Simulation summary

* alpha-ThSi2-type LaSi$_{2}$ [I4$_{1}$/amd]: r²SCAN formation energy from the elements -0.69 eV atom⁻¹; vs expt.: formation enthalpy = -44.4 kcal/mol (298 K)
* ScB4 [P4/mbm]: r²SCAN shear modulus of elasticity 105 GPa, Young's modulus 265 GPa
* WSeS [P-3m1]: HSE06+D3 calculated minimum direct band gap 2.29 eV, calculated band gap with SOC 1.06 eV, calculated density 9.16 g/cm^3, decomposition energy ΔE$_{d}$ (compound minus competing phases) 10 meV per atom; vs expt.: WSeS (P3m1): optical gap = 1.9 eV (film, 1 layer, 0 K, photoluminescence); WSeS (alloy, P63/mmc): optical gap = 1.77 eV (1 layer, micro-photoluminescence peak)
* tetragonal V$_{2}$O$_{5}$ [P4/n], temperature: 300: r²SCAN+rVV10 maximum directional lattice thermal conductivity at 300 K from the Boltzmann transport equation with r2SCAN 4.90 W m⁻¹ K⁻¹, isotopically pure average lattice thermal conductivity at 300 K (r2SCAN, BTE) 3.85 W m⁻¹ K⁻¹, four-phonon contribution to the total scattering rate of heat-carrying phonons at 300 K (BTE, r2SCAN) 17.0 %, phonon MFP at 50% of cumulative κ$_{L}$ at 300 K from the Boltzmann transport equation with r2SCAN 5.2 nm, lattice thermal conductivity along the a axis at 300 K from the Boltzmann transport equation with r2SCAN 4.90 W m⁻¹ K⁻¹, lattice thermal conductivity along the b axis at 300 K (BTE, r2SCAN) 4.90 W m⁻¹ K⁻¹; vs expt.: V2O5 (Pmmn): thermal conductivity = 4.4 W/(m K) (298 K)
* trigonal MnV$_{5}$Cl$_{12}$ [P$\bar{3}$m1], temperature: 300: r²SCAN+U+rVV10 (remark: without scattering by spins) lattice thermal conductivity along the most conductive direction at 300 K (BTE, r2SCAN+U) 15.58 W m⁻¹ K⁻¹, r2SCAN+U BTE mean phonon thermal conductivity at 300 K neglecting phonon-isotope scattering 10.87 W m⁻¹ K⁻¹, lattice thermal conductivity along the a axis at 300 K from the Boltzmann transport equation with r2SCAN+U 15.58 W m⁻¹ K⁻¹, lattice thermal conductivity along the b axis at 300 K (BTE, r2SCAN+U) 15.58 W m⁻¹ K⁻¹, κ$_{ph}$ ∥ c (300 K, BTE, r2SCAN with Hubbard U) 0.76 W m⁻¹ K⁻¹
* rhombohedral AgGaAl$_{2}$ [R$\bar{3}$m], (10$\bar{1}$1) surface plane: r²SCAN+rVV10 electron work function 4.31 eV
* orthorhombic KNa$_{2}$Pb$_{3}$Mg$_{3}$In$_{3}$Se$_{12}$ [Imma]: HSE06 calculated band gap E$_{g}$ 0.27 eV
* cubic Ac$_{3}$ThBi$_{4}$ [Pm$\bar{3}$m]: r²SCAN, for its lowest face specific surface energy 0.50 J/m², work function 3.18 eV